At the DFT-PBEsol level, ScPt5Bi2 [I4/mmm, #139] shows a formation energy of -0.64 eV per atom. At the DFT-r2SCAN level, YIn2SbO7 [Cmcm] shows a bulk modulus of 181 GPa. According to DFT-HSE06, Ba3CaAl8O16 [P-31m, #162] has a computed least direct gap of 6.16 eV. At the DFT-r2SCAN level, BiTaO4 [Pnna] shows a volume of 13.9 Å³ per atom. In experiments on BiTaO4 (Pnna), the volume is 13.72 Å³/atom (diffraction).